Computed values

With HSEsol, we obtain for HfTi3O8 in Pmmm a calculated minimum direct band gap of 3.263 eV.

Calculations on GeO (germanium monoxide) in P4/nmm with HSE06 yield a calculated minimum direct band gap of 2.717 eV.

With GGA-PBE, we obtain for In₃Ga₃Al₂N₈ in Cm ((100) in-plane biaxial strain of +3%, no out-of-plane cell relaxation) a calculated minimum direct band gap of 0.649 eV.

Calculations on a two-dimensional (2D) nanosheet of GeTe (germanium telluride) (under an in-plane biaxial strain of +1%) with HSE06@PBE yield a calculated minimum direct band gap of 1.274 eV.

With GGA-PBEsol, we obtain for cubic PTO in Pm3̄m a calculated minimum direct band gap of 1.560 eV.

With HSE06@PBE, we obtain for gamma-GaSe in R3m (+3% biaxial strain in the (0001) plane, other dimensions held) a calculated minimum direct band gap of 0.879 eV. In experiments on unstrained GaSe (R3m), the band gap is 2.0 eV.

Calculations on Na₃PaF₈ (sodium octafluoroprotactinate(V)) in I4/mmm (uniaxially strained by +2.4% along [001]) with r²SCAN yield a calculated minimum direct band gap of 4.902 eV.

With r2SCAN+D3(BJ), we obtain for In₃TeSeS in Cm (under 1.5 GPa pressure) a calculated minimum direct band gap of 0.775 eV.

With HSE06@PBE, we obtain for HfO₂ (hafnia) in Pca2₁ ((001) in-plane biaxial strain of +3%, no out-of-plane cell relaxation) a calculated minimum direct band gap of 6.608 eV. In experiments on unstrained HfO2 (monoclinic, P21/c), the smallest direct gap is 5.61 eV (powder, 300 K, diffuse reflectance).

With HSE06, we obtain for RbKTiCl₆ in F4̄3m (uniaxially strained by +1% along [001]) a calculated minimum direct band gap of 3.454 eV.

With HSE06@PBE, we obtain for CdZnSe2 in P-4m2 a calculated minimum direct band gap of 1.649 eV. Experimentally, CdZnSe2 (alloy, F-43m) has a band gap of 2.1 eV (experimental value quoted from Adachi's 2009 compilation).

With HSE06@PBE, we obtain for Ge3Si3N8 in R3 (+4.5% shear strain between [0001] and [11-20]) a calculated minimum direct band gap of 4.620 eV.

With GW (G0W0 from PBE), we obtain for rutile titanium dioxide in P4₂/mnm ((001) in-plane biaxial strain of -1.5%) a calculated minimum direct band gap of 3.283 eV. In experiments on unstrained TiO2 (rutile, P42/mnm), the smallest direct gap is 3.2 eV.

Calculations on cubic perovskite potassium zinc fluoride (uniaxially strained by -2% along [001]) with HSE06@PBE yield a calculated minimum direct band gap of 7.895 eV.

Calculations on Bi₃SbSeTe₅ in Cm with HSE06@PBE yield a calculated minimum direct band gap of 0.413 eV.

Calculations on beta-MoSi2 in P6222 with HSE06 yield a calculated minimum direct band gap of 1.141 eV.

Calculations on CdZnSSe in P3m1 (uniaxially strained by -1.2% along [0001]) with HSE06@PBE yield a calculated minimum direct band gap of 2.351 eV. Measurements on Cd0.5Zn0.5S0.5Se0.5 (wurtzite, P63mc) find a band gap of 2.43 eV (film, 300 K, optical transmission).

With HSE06@PBE, we obtain for ordered Mg₀.₅Hg₀.₅Se in R3m ((0001) in-plane biaxial strain of +1.6%) a calculated minimum direct band gap of 0.896 eV.

Calculations on ordered Ge₀.₂₅Si₀.₇₅O₂ in P2/m ((010) in-plane biaxial strain of -2%) with HSE03 yield a calculated minimum direct band gap of 6.005 eV.

With PBE0, we obtain for HgCdSe2 in P3m1 (+4.5% shear strain between [1-100] and [0001]) a calculated minimum direct band gap of 1.020 eV.

With PBE0, we obtain for ZnCd₂Hg₃S₃Te₃ in Cm ((001) in-plane biaxial strain of -0.5%) a calculated minimum direct band gap of 0.791 eV.

Calculations on NaLiTa₂O₄ in P3̄m1 ((0001) in-plane biaxial strain of +1.6%) with GGA-PBE yield a calculated minimum direct band gap of 1.237 eV.

With HSE06@PBE, we obtain for paraelectric lithium niobate in R3̄c (under 4 GPa pressure) a calculated minimum direct band gap of 4.663 eV. As measured, LiNbO3 (R3c) at ambient pressure has a smallest direct gap of 3.9 eV (single crystal, 298 K, direct transition).

Calculations on ordered Sn₀.₅Ge₀.₅Se in Pmc2₁ ((001) in-plane biaxial strain of +1%) with GW (G0W0 from PBE) yield a calculated minimum direct band gap of 1.200 eV.